We ran r²SCAN on Zn2MoO5 (Ama2) and found that its calculated minimum direct energy gap is 2.09 eV.
When BiOF (Pbcm) is calculated with HSE, the calculated minimum direct energy gap is 4.41 eV. When BiOF (P4/nmm) is measured, the band gap is 3.93 eV (powder, diffuse reflectance).
We ran HSE on the manganese tungsten nitride Mn3WN4 (P-43m) and found that its calculated minimum direct energy gap is 2.09 eV.
We ran HSE on the iron osmium oxide FeOsO4 (P2/c) and found that its calculated minimum direct energy gap is 2.19 eV.